| compound | space group | system | theory | remark | result | experimental value |
|---|---|---|---|---|---|---|
| stishovite (SiO2) | P42/mnm | - | HSE06@PBE | - | calculated smallest direct gap 7.694 eV | optical gap = 8.75 eV (single crystal, 290 K, optical absorption threshold) |
| Lu2Cu2S5 | P42/m | on the lattice of La2Cu2S5 | hybrid DFT (HSE06) | - | density of states within about 0.4 eV of the Fermi level 0.264 states/eV per atom | - |
| VPd6Au2 | C2/m | - | DFT (r2SCAN) | - | lattice constant a 8.798 Å; lattice constant b 3.982 Å; lattice constant c 8.310 Å; density 13.01 g/cm³; mean distance to the nearest neighbour 2.736 Å; β of the conventional cell 108.2 ° | - |
| Bi8Te3 | R-3m | -1% biaxial strain in the (0001) plane | MACE-MPA-0 (machine-learned potential) | - | volume 36 Å³ per atom | - |
| ordered CuSbSe₀.₇₅S₀.₂₅Te | Pm, no. 6 | -1% (001) biaxial strain | r²SCAN+D3(BJ) | - | energy relative to the unstrained cell 1.861 meV/atom; mean in-plane stress, positive in tension -1.091 GPa | - |
| ordered CdSe₀.₇₅Te₀.₂₅ | Cm, no. 8 | -1.2% (100) biaxial strain | vdW-DF-cx | - | volume 29 Å³ per atom | - |
| ordered ZnPbAs₁.₅P₀.₅ | C2, no. 5 | - | DFT (r2SCAN) | - | volume 26 Å³ per atom | - |
| NaSc2BiO6 | R3 | - | hybrid DFT (HSE06) | - | volume 13 Å³ per atom | - |
| InAlPSb | P3m1 | - | BEEF-vdW | - | formation energy -0.2 eV per atom | - |
| Ti₄NiAg | P4/mmm, no. 123 | - | DFT (r2SCAN) | - | formation energy -0.2 eV per atom | - |
| MoPd₅ | Cmmm, no. 65 | - | DFT-PBEsol | without LO-TO splitting | highest zone-center phonon 225 cm⁻¹ | - |
| NiBi2O6 | P42/mnm | spins ferromagnetic | DFT-PBEsol | doubtful | volume 13 Å³ per atom | - |